Within DFT (LDA), As1 Cl2 P1 Sn2 (space group Pm, no. 6) is found to have a Hill-averaged shear modulus G$_H$ of 15.05 GPa, an E$_{Hill}$ of 38.67 GPa and a polycrystalline Poisson's ratio ν (Hill average) of 0.285.
Within rigid-ion Morse (force field), Ge1 O4 Zr1 (space group P2$_1$/c, no. 14) is found to have a Hill-averaged shear modulus G$_H$ of 140.4 GPa, an E$_{Hill}$ of 362.6 GPa, a highest zone-center phonon frequency of the computed cell of 885.5 cm^-1, a polycrystalline Poisson's ratio ν (Hill average) of 0.292, a longitudinal sound velocity v$_l$ (polycrystalline) of 8.781 km/s and a S-wave velocity of the polycrystalline material of 4.762 km/s.
Ni1 Ru1 Si2 (space group Pmn2$_1$, no. 31) was studied in DFT-PBE, where its Hill-averaged shear modulus G$_H$ equals 114.4 GPa, its E$_{Hill}$ equals 287.1 GPa, its polycrystalline Poisson's ratio ν (Hill average) equals 0.254, its longitudinal sound velocity v$_l$ (polycrystalline) equals 7.098 km/s, its S-wave velocity of the polycrystalline material equals 4.074 km/s and its θ$_D$^el equals 573.0 K.
Within PET-MAD-S 1.6 (machine-learned potential), Al1 Ga4 P8 Sc3 (space group Fmm2, no. 42) is found to have a Hill-averaged shear modulus G$_H$ of 23.09 GPa, an E$_{Hill}$ of 62.87 GPa, a highest zone-center phonon frequency of the computed cell of 420.5 cm^-1, an enthalpy of mixing ΔH$_{mix}$ from the P-4m2 end members GaAlP$_2$ and GaScP$_2$ of 15.14 meV/atom, a polycrystalline Poisson's ratio ν (Hill average) of 0.361 and a longitudinal sound velocity v$_l$ (polycrystalline) of 5.777 km/s.
Within MACE-MPA-0 (machine-learned potential), ordered Mg$_{0.5}$Cd$_{0.25}$Zn$_{0.25}$O (space group P3m1, no. 156) is found to have a Hill-averaged shear modulus G$_H$ of 34.12 GPa, an E$_{Hill}$ of 92.22 GPa, an elastic stiffness constant C$_{11}$ of 148.7 GPa, an elastic stiffness constant C$_{12}$ of 79.15 GPa, an elastic stiffness constant C$_{13}$ of 75.74 GPa and an elastic stiffness constant C$_{33}$ of 174.8 GPa.
Within PET-OMat-S (machine-learned potential), Cd1 Nb2 O7 Zn1 (space group C2, no. 5) is found to have a Hill-averaged shear modulus G$_H$ of 20.18 GPa, an E$_{Hill}$ of 55.69 GPa, a highest zone-center phonon frequency of the computed cell of 845.6 cm^-1, a polycrystalline Poisson's ratio ν (Hill average) of 0.380, a longitudinal sound velocity v$_l$ (polycrystalline) of 4.691 km/s and a S-wave velocity of the polycrystalline material of 2.065 km/s.
ordered ZnSi$_{0.5}$Ge$_{0.5}$N$_2$ (space group Pc, no. 7) was studied in PET-OMat-S (machine-learned potential), where its Hill-averaged shear modulus G$_H$ equals 104.6 GPa, its E$_{Hill}$ equals 261.5 GPa, its highest zone-center phonon frequency of the computed cell equals 838.6 cm^-1, its polycrystalline Poisson's ratio ν (Hill average) equals 0.250, its longitudinal sound velocity v$_l$ (polycrystalline) equals 7.653 km/s and its S-wave velocity of the polycrystalline material equals 4.419 km/s.
Within MEAM (force field), Al6 Co1 (space group C2/m, no. 12) is found to have a Hill-averaged shear modulus G$_H$ of 38.46 GPa and an E$_{Hill}$ of 102.3 GPa.
Within GFN1-xTB (tight binding), ordered In$_{0.2}$Ga$_{0.6}$Al$_{0.2}$P$_{0.4}$As$_{0.6}$ (space group Cm, no. 8) is found to have a Hill-averaged shear modulus G$_H$ of 30.78 GPa, an E$_{Hill}$ of 79.71 GPa, a highest zone-center phonon frequency of the computed cell of 392.2 cm^-1, a polycrystalline Poisson's ratio ν (Hill average) of 0.295, a Vickers hardness (empirical model) of 4.648 GPa and a longitudinal sound velocity v$_l$ (polycrystalline) of 4.816 km/s.
Co1 Fe1 Ni1 (space group I4mm, no. 107) was studied in SevenNet-0 (machine-learned potential) (remark: doubtful: it relaxed to a cell whose proportions differ from the given one's by over 8%), where its Hill-averaged shear modulus G$_H$ equals 43.00 GPa, its E$_{Hill}$ equals 103.2 GPa, its elastic stiffness constant C$_{11}$ equals 117.0 GPa, its elastic stiffness constant C$_{12}$ equals -4.01 GPa, its elastic stiffness constant C$_{13}$ equals 51.65 GPa and its elastic stiffness constant C$_{33}$ equals 97.83 GPa. Experiment gives Co1 Fe1 Ni1 (alloy, Fm-3m) a shear modulus of 65 GPa (isotropic average from single-crystal sound velocities). Experiment gives Co1 Fe1 Ni1 (Fm-3m) a Young's modulus of 162 GPa (polycrystal).
Within Stillinger-Weber (force field), ordered Cd$_{0.5}$Zn$_{0.5}$Te$_{0.75}$Se$_{0.25}$ (space group Fmm2, no. 42) is found to have a Hill-averaged shear modulus G$_H$ of 23.37 GPa, an E$_{Hill}$ of 61.19 GPa, a highest zone-center phonon frequency of the computed cell of 292.7 cm^-1, an enthalpy of mixing ΔH$_{mix}$ from the P-4m2 end members CdZnTe$_2$ and CdZnSe$_2$ of 7.083 meV/atom, a polycrystalline Poisson's ratio ν (Hill average) of 0.309 and a longitudinal sound velocity v$_l$ (polycrystalline) of 3.833 km/s.
Ni2 Pd3 Si3 V1 (space group Amm2, no. 38) was studied in SevenNet-l3i5 (machine-learned potential), where its Hill-averaged shear modulus G$_H$ equals 41.18 GPa, its E$_{Hill}$ equals 114.9 GPa, its polycrystalline Poisson's ratio ν (Hill average) equals 0.395, its longitudinal sound velocity v$_l$ (polycrystalline) equals 5.469 km/s, its S-wave velocity of the polycrystalline material equals 2.276 km/s and its θ$_D$^el equals 323.8 K.
ordered CsBr$_{0.25}$Cl$_{0.75}$ (space group Im-3m, no. 229) was studied in PET-OMat-S (machine-learned potential), where its Hill-averaged shear modulus G$_H$ equals 7.20 GPa, its E$_{Hill}$ equals 18.43 GPa, its highest zone-center phonon frequency of the computed cell equals 95.08 cm^-1, its enthalpy of mixing ΔH$_{mix}$ from the Pm-3m end members CsCl and CsBr equals 5.384 meV/atom, its polycrystalline Poisson's ratio ν (Hill average) equals 0.280 and its longitudinal sound velocity v$_l$ (polycrystalline) equals 2.473 km/s.
Within PET-OMat-S (machine-learned potential), ordered LiGaSi$_{0.25}$Ge$_{0.75}$ (space group P-43m, no. 215) is found to have a Hill-averaged shear modulus G$_H$ of 35.65 GPa, an E$_{Hill}$ of 87.89 GPa, a highest zone-center phonon frequency of the computed cell of 316.1 cm^-1, an enthalpy of mixing ΔH$_{mix}$ from the F-43m end members LiGaSi and LiGaGe of 1.730 meV/atom, a polycrystalline Poisson's ratio ν (Hill average) of 0.233 and a longitudinal sound velocity v$_l$ (polycrystalline) of 4.871 km/s.
Within SevenNet-l3i5 (machine-learned potential), Cd2TeSe (space group P-4m2) is found to have a Hill-averaged shear modulus G$_H$ of 12.38 GPa, an E$_{Hill}$ of 33.42 GPa, an enthalpy of mixing ΔH$_{mix}$ from the F-43m end members CdTe and CdSe of 13.94 meV/atom, a polycrystalline Poisson's ratio ν (Hill average) of 0.350, a longitudinal sound velocity v$_l$ (polycrystalline) of 3.144 km/s and a S-wave velocity of the polycrystalline material of 1.512 km/s.
Within PET-MAD-S 1.6+D3(BJ) (machine-learned potential), Al2 In1 N6 Sc3 (space group Cm, no. 8) is found to have a Hill-averaged shear modulus G$_H$ of 123.7 GPa, an E$_{Hill}$ of 304.7 GPa, a highest zone-center phonon frequency of the computed cell of 760.3 cm^-1, an enthalpy of mixing ΔH$_{mix}$ from the Cm end members ScInN$_2$ and ScAlN$_2$ of 66.15 meV/atom, a polycrystalline Poisson's ratio ν (Hill average) of 0.232 and a longitudinal sound velocity v$_l$ (polycrystalline) of 8.325 km/s.
Within DFT-PBE, Ca2Si (space group Fm-3m) is found to have a Hill-averaged shear modulus G$_H$ of 24.73 GPa, an E$_{Hill}$ of 60.67 GPa, an elastic stiffness constant C$_{11}$ of 82.96 GPa, an elastic stiffness constant C$_{12}$ of 14.05 GPa, an elastic stiffness constant C$_{44}$ of 19.75 GPa and a polycrystalline Poisson's ratio ν (Hill average) of 0.227.
Within SevenNet-0 (machine-learned potential), ordered Ge$_{1.5}$Si$_{1.5}$N$_4$ (space group R-3m, no. 166) is found to have a Hill-averaged shear modulus G$_H$ of 153.4 GPa, an E$_{Hill}$ of 386.2 GPa, an elastic stiffness constant C$_{11}$ of 522.6 GPa, an elastic stiffness constant C$_{12}$ of 159.9 GPa, an elastic stiffness constant C$_{13}$ of 111.5 GPa and an elastic stiffness constant C$_{33}$ of 587.8 GPa.
Within SevenNet-0 (machine-learned potential), O1 S1 Sc2 Se1 (space group P6$_3$mc, no. 186) is found to have a Hill-averaged shear modulus G$_H$ of 33.98 GPa, an E$_{Hill}$ of 90.58 GPa, an elastic stiffness constant C$_{11}$ of 147.7 GPa, an elastic stiffness constant C$_{12}$ of 83.80 GPa, an elastic stiffness constant C$_{13}$ of 52.01 GPa and an elastic stiffness constant C$_{33}$ of 146.5 GPa.
In6PNAs2Sb2 (space group Cm) was studied in PET-MAD-S 1.6 (machine-learned potential), where its Hill-averaged shear modulus G$_H$ equals 24.30 GPa, its E$_{Hill}$ equals 63.82 GPa, its highest zone-center phonon frequency of the computed cell equals 465.6 cm^-1, its enthalpy of mixing ΔH$_{mix}$ from the Cm end members In$_3$PAsSb and In$_3$NAsSb equals 3.377 meV/atom, its polycrystalline Poisson's ratio ν (Hill average) equals 0.313 and its Vickers hardness (empirical model) equals 3.669 GPa.
Within DFT-PBEsol, MgZn5S3Te3 (space group P31m) is found to have a Hill-averaged shear modulus G$_H$ of 23.07 GPa, an E$_{Hill}$ of 60.79 GPa, a highest zone-center phonon frequency of the computed cell of 364.4 cm^-1, an enthalpy of mixing ΔH$_{mix}$ from the P3m1 end members Mg$_2$STe and Zn$_2$STe of 36.48 meV/atom, a polycrystalline Poisson's ratio ν (Hill average) of 0.318 and a longitudinal sound velocity v$_l$ (polycrystalline) of 4.254 km/s.
Within MACE-MPA-0+D3(BJ) (machine-learned potential), Al2 N4 Sc1 Y1 (space group R-3m, no. 166) is found to have a Hill-averaged shear modulus G$_H$ of 133.3 GPa, an E$_{Hill}$ of 333.8 GPa, an elastic stiffness constant C$_{11}$ of 413.0 GPa, an elastic stiffness constant C$_{12}$ of 150.0 GPa, an elastic stiffness constant C$_{13}$ of 97.64 GPa and an elastic stiffness constant C$_{33}$ of 501.1 GPa.
Cd1 Mn1 O7 V2 (space group C2, no. 5) was studied in CHGNet 0.3.0 (machine-learned potential) (remark: not the ground state), where its Hill-averaged shear modulus G$_H$ equals 18.00 GPa, its E$_{Hill}$ equals 49.91 GPa, its enthalpy of mixing ΔH$_{mix}$ from the C2/m end members Mn$_2$V$_2$O$_7$ and Cd$_2$V$_2$O$_7$ equals -2.643 meV/atom, its polycrystalline Poisson's ratio ν (Hill average) equals 0.386, its longitudinal sound velocity v$_l$ (polycrystalline) equals 4.874 km/s and its S-wave velocity of the polycrystalline material equals 2.099 km/s.
Ge1 Mg4 O8 Zr1 (space group I-4, no. 82) was studied in rigid-ion Morse (force field), where its Hill-averaged shear modulus G$_H$ equals 12.06 GPa, its E$_{Hill}$ equals 33.74 GPa, its highest zone-center phonon frequency of the computed cell equals 886.7 cm^-1 and its polycrystalline Poisson's ratio ν (Hill average) equals 0.398.
Within MACE-MPA-0+D3(BJ) (machine-learned potential), ordered Ba$_{0.5}$Sr$_{0.5}$Zr$_{0.5}$Ti$_{0.5}$O$_3$ (space group Pmmm, no. 47) is found to have a Hill-averaged shear modulus G$_H$ of 88.76 GPa, an E$_{Hill}$ of 225.6 GPa and a highest zone-center phonon frequency of the computed cell of 766.0 cm^-1.
Ag2HgSiTe4 (space group I-42m) was studied in DFT (LDA) (remark: doubtful), where its Hill-averaged shear modulus G$_H$ equals 15.28 GPa, its E$_{Hill}$ equals 41.91 GPa, its elastic stiffness constant C$_{11}$ equals 66.48 GPa, its elastic stiffness constant C$_{12}$ equals 47.96 GPa, its elastic stiffness constant C$_{13}$ equals 48.38 GPa and its elastic stiffness constant C$_{33}$ equals 65.40 GPa.
Cd3ZnTe2Se2 (space group Cmm2) was studied in DFT-PBE, where its Hill-averaged shear modulus G$_H$ equals 15.93 GPa, its E$_{Hill}$ equals 42.41 GPa, its highest zone-center phonon frequency of the computed cell equals 169.6 cm^-1, its enthalpy of mixing ΔH$_{mix}$ from the P-43m end members Cd$_3$ZnSe$_4$ and Cd$_3$ZnTe$_4$ equals 14.87 meV/atom, its polycrystalline Poisson's ratio ν (Hill average) equals 0.331 and its longitudinal sound velocity v$_l$ (polycrystalline) equals 3.412 km/s.
Within PET-OMAD-S (machine-learned potential), B3 C1 Nb6 (space group Amm2, no. 38) is found to have a Hill-averaged shear modulus G$_H$ of 152.7 GPa, an E$_{Hill}$ of 375.0 GPa, a highest zone-center phonon frequency of the computed cell of 618.8 cm^-1, an enthalpy of mixing ΔH$_{mix}$ from the P4/mbm end members Nb$_3$B$_2$ and Nb$_3$C$_2$ of -15.30 meV/atom, a polycrystalline Poisson's ratio ν (Hill average) of 0.228 and a longitudinal sound velocity v$_l$ (polycrystalline) of 7.276 km/s.
Within DFT-PBE, ordered Cd$_{0.4}$Zn$_{0.6}$S$_{0.6}$Te$_{0.4}$ (space group R3m, no. 160) (remark: doubtful) is found to have a Hill-averaged shear modulus G$_H$ of 16.07 GPa, an E$_{Hill}$ of 43.42 GPa, an elastic stiffness constant C$_{11}$ of 65.89 GPa, an elastic stiffness constant C$_{12}$ of 43.69 GPa, an elastic stiffness constant C$_{13}$ of 31.14 GPa and an elastic stiffness constant C$_{33}$ of 96.35 GPa.
Within PET-MAD-S 1.6 (machine-learned potential), LaYSi (space group I4/mmm) is found to have a Hill-averaged shear modulus G$_H$ of 27.68 GPa, an E$_{Hill}$ of 73.21 GPa, an elastic stiffness constant C$_{11}$ of 103.9 GPa, an elastic stiffness constant C$_{12}$ of 54.26 GPa, an elastic stiffness constant C$_{13}$ of 45.84 GPa and an elastic stiffness constant C$_{33}$ of 118.6 GPa.
Within DFT (r2SCAN), PtAs2 (space group Pa-3) is found to have a Hill-averaged shear modulus G$_H$ of 99.18 GPa, an E$_{Hill}$ of 244.5 GPa, an elastic stiffness constant C$_{11}$ of 332.0 GPa, an elastic stiffness constant C$_{12}$ of 62.57 GPa, an elastic stiffness constant C$_{44}$ of 80.66 GPa and a polycrystalline Poisson's ratio ν (Hill average) of 0.233.
ordered AgTa$_{0.5}$Nb$_{0.5}$O$_3$ (space group R3, no. 146) was studied in SevenNet-l3i5 (machine-learned potential), where its Hill-averaged shear modulus G$_H$ equals 21.88 GPa, its E$_{Hill}$ equals 62.11 GPa, its elastic stiffness constant C$_{11}$ equals 185.4 GPa, its elastic stiffness constant C$_{12}$ equals 111.6 GPa, its elastic stiffness constant C$_{13}$ equals 93.54 GPa and its elastic stiffness constant C$_{33}$ equals 187.4 GPa.